First-principles data

At the PBE0@PBE level, a (100)-oriented surface of MgZn2SeTe2 [Imm2, orthorhombic] (film thickness 6.4 Å) shows a calculated lowest direct band-gap energy E_dir of 3.506 eV.
According to BLYP, a neutral Sr self-interstitial in BaSrHf2O6 [Cmmm, orthorhombic] (periodic cell with 30 atoms) has a maximum local spin moment of 0.000 μB.
According to PBEsol, a (0001)-oriented surface of Nb2WMo2 [R-3m, rhombohedral] (film thickness 13.8 Å) has a WF of 3.95 eV.
According to PBE, a (11-20)-oriented surface of AgAl [P-6m2, hexagonal] (film thickness 4.5 Å) has a WF of 4.41 eV.
According to PBEsol, F on the O site (site 3 of 4) in Re2MoO9 [Cmmm, orthorhombic] (doped with 5.56% fluorine) (remark: doubtful) has a mean density of states in a window of roughly ±0.4 eV centred on EF of 0.356 states/eV per atom.
As measured, WSSe (P3m1) has an optical gap of 1.89 eV (film, 1 layer, 4 K, reflectance contrast and photoluminescence). According to rev-vdW-DF2, As on the S site in WSSe [P-3m1, trigonal] ((0001) biaxial strain ε∥ = +1.5% (ordered-cell indexing), 1 of 8 sublattice sites) has a calculated widest gap in the density of states around EF of 0.495 eV and a calculated occupied-unoccupied gap of 0.000 eV.
At the WC level, L12 Pd3Au [Pm-3m, cubic] shows an atomic volume of 15.4 Å³/atom.
At the PBE level, a neutral vacant Zr site in HfZrTiN3 [P3m1, trigonal] (periodic cell with 24 atoms) shows a mean density of states in a window of roughly ±0.4 eV centred on EF of 0.313 states/eV per atom.
According to PBEsol, NbV [Pm-3m, cubic] has an atomic volume of 15.3 Å³/atom.
According to PET-OMat-S (machine-learned potential), a (110)-oriented surface of HfTiGe2Si2 [F222, orthorhombic] (film thickness 4.3 Å) has a surface energy γ of 1.07 J/m2.
According to rev-vdW-DF2, a 2D sheet of Cr4S3OBr4 (remark: doubtful) has a VBM depth below vacuum of 5.77 eV.
At the PBE+D3(BJ) level, a 2D sheet of GaS [R-3m, rhombohedral] (2-layer) shows a cleavage energy Ecl of 0.29 J/m2.